{"formula": "Li2Th(CN2)3", "sg": "P3112", "case": "window: 120 400", "xc": "DFT-r2SCAN", "remark": "with a line 95% as strong at 341 cm⁻¹", "wavenumber of the most intense Raman band in the 120–400 cm⁻¹ region [cm⁻¹]": 266}
{"formula": "Cs4PbF6", "sg": "#167", "case": "window: 120 400", "xc": "DFT-PBEsol", "wavenumber of the most intense Raman band in the 120–400 cm⁻¹ region [cm⁻¹]": 317, "absolute Raman efficiency of the dominant line in the 120–400 cm⁻¹ window [10⁻⁹ per cm and steradian]": 20.7, "Raman efficiency summed over all non-longitudinal modes between 120 and 400 cm⁻¹ [10⁻⁹ per cm and steradian]": 40.5, "fraction of the full spectrum's integrated Raman intensity due to the strongest line from 120 to 400 cm⁻¹ [%]": 31, "highest Γ-point phonon frequency without LO–TO splitting [cm⁻¹]": 317}
{"formula": "Cs3In2Br9", "sg": "#194", "case": "window: 120 400", "xc": "r2SCAN+rVV10", "wavenumber of the most intense Raman band in the 120–400 cm⁻¹ region [cm⁻¹]": 159, "absolute Raman efficiency of the dominant line in the 120–400 cm⁻¹ window [10⁻⁹ per cm and steradian]": 337.7, "Raman efficiency summed over all non-longitudinal modes between 120 and 400 cm⁻¹ [10⁻⁹ per cm and steradian]": 559.2, "fraction of the full spectrum's integrated Raman intensity due to the strongest line from 120 to 400 cm⁻¹ [%]": 32, "highest Γ-point phonon frequency without LO–TO splitting [cm⁻¹]": 215}
{"formula": "BaCa(CO3)2 (barium calcium carbonate)", "sg": "#148", "case": "window: 120 400", "xc": "DFT-PBEsol", "wavenumber of the most intense Raman band in the 120–400 cm⁻¹ region [cm⁻¹]": 251, "absolute Raman efficiency of the dominant line in the 120–400 cm⁻¹ window [10⁻⁹ per cm and steradian]": 62.2, "Raman efficiency summed over all non-longitudinal modes between 120 and 400 cm⁻¹ [10⁻⁹ per cm and steradian]": 62.2, "fraction of the full spectrum's integrated Raman intensity due to the strongest line from 120 to 400 cm⁻¹ [%]": 34, "highest Γ-point phonon frequency without LO–TO splitting [cm⁻¹]": 1429, "lab value": "BaCa(CO3)2 (P21/m): highest zone-centre phonon = 1511 cm⁻¹ (295 K, Raman scattering)"}